Calculated properties

* pentlandite nonacobalt octasulfide: DFT (r2SCAN) (remark: the magnetic order is undecided) maximum on-site magnetic moment 0.29 Bohr magnetons, μ0M 0.00 T, absolute spin polarisation at the Fermi level 0.00 %, energy change from FM to the most stable non-FM ordering -0.4 meV per magnetic atom
* CoFeF5 (P-1, #2): r2SCAN+U bulk modulus B 66 GPa
* Ta4V13Cr3B16 (Pmmm): DFT (r2SCAN) atomic volume 10.0 Å^3/atom
* NiPd6In (Fm-3m, #225): DFT (r2SCAN) bulk modulus B 167 GPa
* Ni3TiTe5 (P21/m, #11): r2SCAN+rVV10 heat of formation -0.41 eV atom⁻¹
* CoHf2Se6 (C2/m, #12): r2SCAN+rVV10 heat of formation -1.12 eV atom⁻¹
* MgGeO3 (magnesium metagermanate) (P-1, #2), without spin polarization: DFT (r2SCAN) atomic volume 12.6 Å^3/atom [observed: MgGeO3 (C2/c): volume 10.88 Å³/atom (293 K, diffraction)]
* GeSe2 (C2/m): r2SCAN+rVV10 theoretical E_gap 1.52 eV [observed: GeSe2 (amorphous, glass): optical gap 2.24 eV (approximate)]
* In2AlAs3 (I-4m2, #119): hybrid DFT (HSE06) theoretical E_gap 1.13 eV
* SrLa2Cu3O7 (Pbam, #55): r2SCAN+U atomic volume 12.8 Å^3/atom
* FeSe (iron selenide) (P42/mnm, #136): DFT (r2SCAN) bulk modulus B 53 GPa [observed: FeSe (P4/nmm): bulk modulus 31 GPa (high-resolution neutron powder diffraction)]
* Mn4Rh2Cu2N (I4/mmm, #139): DFT (r2SCAN) maximum on-site magnetic moment 3.43 Bohr magnetons, μ0M 0.10 T, absolute spin polarisation at the Fermi level 23 %, energy change from FM to the most stable non-FM ordering -139 meV per magnetic atom
* FeCoP (F-43m, #216): DFT (r2SCAN) ρ 6.96 g cm⁻³, E_hull (compound itself excluded from the hull) 169 meV atom⁻¹, cohesive energy 4.52 eV atom⁻¹, density of states at the Fermi energy 0.74 per eV per atom
* Au2InSn2Si3 (P63/mmc, #194): DFT (r2SCAN) atomic volume 20.8 Å^3/atom
* ScMn3P3 (Cmc21, #36): r2SCAN+rVV10 maximum on-site magnetic moment 4.05 Bohr magnetons, μ0M 0.46 T, absolute spin polarisation at the Fermi level 49 %
* Y2AgGa (P21/m, #11): DFT (r2SCAN) theoretical E_gap 0.00 eV